DFT results

With PBE0@PBE, we obtain for cubic GaAs a calculated band gap of 1.94 eV. Experimentally, it has a band gap of 1.35 eV (ZnS type, 298 K).
Calculations on ZnTe (space group F-43m) with revPBE yield a calculated band gap of 1.04 eV. In the lab, it shows a band gap of 2.25 eV (zinc blende).
Calculations on GaBAs2 (space group P-4m2) with hybrid DFT (HSE06) yield a calculated band gap of 1.13 eV.
With PBE0@PBE, we obtain for AlB2N3 (space group I-4m2) a calculated band gap of 5.22 eV.
With PBE0@PBE, we obtain for GaBP2 (space group R3m) a calculated band gap of 1.68 eV.
Calculations on SnSi5 (space group I-4m2) (+3% biaxial strain in the (001) plane) with B3LYP yield a calculated band gap of 1.29 eV.
With hybrid DFT (HSE06), we obtain for TiSi2C3 (space group I-4m2) a calculated band gap of 1.64 eV.
With DFT (PBEsol), we obtain for ordered Sn0.5Ge0.5O2 (space group I-4m2) (-4.5% biaxial strain in the (100) plane, other dimensions held) a calculated band gap of 2.10 eV.
With DFT (PBEsol), we obtain for zinc-blende AlAs (space group F-43m) (on the lattice of GaAs) a calculated band gap of 1.34 eV. Measurements on unstrained AlAs (F-43m) find a band gap of 2.16 eV (approximate).
With PBE+D3(BJ), we obtain for B1 MgO (+2.25% shear strain between [001] and [110]) a calculated band gap of 4.33 eV. Experiment gives unstrained MgO (magnesia, Fm-3m) a band gap of 7.8 eV.
Calculations on cubic perovskite CsHgF3 (at 10 GPa) with mBJ yield a calculated band gap of 2.72 eV.
Calculations on KSnAs (space group P63mc) with GW (G₀W₀@PBE) yield a calculated band gap of 0.74 eV. Experimentally, it has a band gap of 0.65 eV (powder, diffuse reflectance).
With GW (G₀W₀@PBE), we obtain for ZnO (space group F-43m) (+0.75% biaxial strain in the (001) plane) a calculated band gap of 1.77 eV. In experiments on unstrained ZnO (zinc blende, F-43m), the band gap is 3.27 eV.
With AM05, we obtain for LiLa3 (space group Pm-3m) a calculated band gap of 0.00 eV.
Calculations on fcc Ca with DFT (LDA) yield a calculated band gap of 0.00 eV. Experimentally, it has a band gap of 0 eV (fcc, a metal, no gap).
Calculations on Au2S (space group Pn-3m) with GW (G₀W₀@PBE) yield a calculated band gap of 2.57 eV.
Calculations on CaC2-type BaO2 with DFT (LDA) yield a calculated band gap of 2.05 eV.
With HSEsol, we obtain for BeTe (space group F-43m) (at 1.5 GPa) a calculated band gap of 2.49 eV. Measurements on BeTe (zinc blende, F-43m) at ambient pressure find a band gap of 2.8 eV (300 K, indirect, optical reflection).
With GW (G₀W₀@PBE), we obtain for HfNiSi (space group F-43m) (at 8 GPa) a calculated band gap of 1.36 eV.
Calculations on rock-salt LiCl with HSE06@PBE yield a calculated band gap of 7.76 eV. As measured, it has a band gap of 9.4 eV.
With PBE+rVV10L, we obtain for rutile SnO2 a calculated band gap of 0.92 eV. Measurements on it find a band gap of 3.8 eV (rutile, powder, UV-vis-NIR diffuse reflectance).
With DFT (PBE), we obtain for wurtzite ZnS (space group P63mc) (+0.8% uniaxial strain along [0001]) a calculated band gap of 2.03 eV. In experiments on unstrained ZnS (2H, P63mc), the band gap is 3.91 eV (2 K, gap at Gamma).
With revPBE, we obtain for BaHgO2 (space group R-3m) a calculated band gap of 2.49 eV.
With B3LYP, we obtain for half-Heusler TiCoSb (space group F-43m) (at 8 GPa) a calculated band gap of 2.08 eV.
Calculations on Ni2TlS2 (space group I4/mmm) with SCAN yield a calculated band gap of 0.00 eV. In the lab, it shows a band gap of 0 eV (a metal, no gap).
Calculations on YScGa2N4 (space group P4mm) with HSEsol yield a calculated band gap of 1.48 eV.
With hybrid DFT (HSE06), we obtain for KLiTe (space group P4/nmm) a calculated band gap of 3.03 eV.
With HSE06@PBE, we obtain for B4Sb3P (space group P-43m) a calculated band gap of 1.33 eV.
Calculations on alpha-AlH3 (at 4.5 GPa) with GW (G₀W₀@PBE) yield a calculated band gap of 4.71 eV. Experimentally, AlH3 (R-3c) at ambient pressure has an optical gap of 3.72 eV (powder, UV-vis diffuse reflectance absorption edge).
With GW (G₀W₀@PBE), we obtain for Li2CN2 (space group I4/mmm) (at 9 GPa) a calculated band gap of 5.98 eV.
With DFT (r2SCAN), we obtain for ScGaAl2N4 (space group P4mm) a calculated band gap of 1.17 eV.
With vdW-DF-cx, we obtain for L12 TiPd3 (space group Pm-3m) (-1.6% uniaxial strain along [001]) a calculated band gap of 0.00 eV.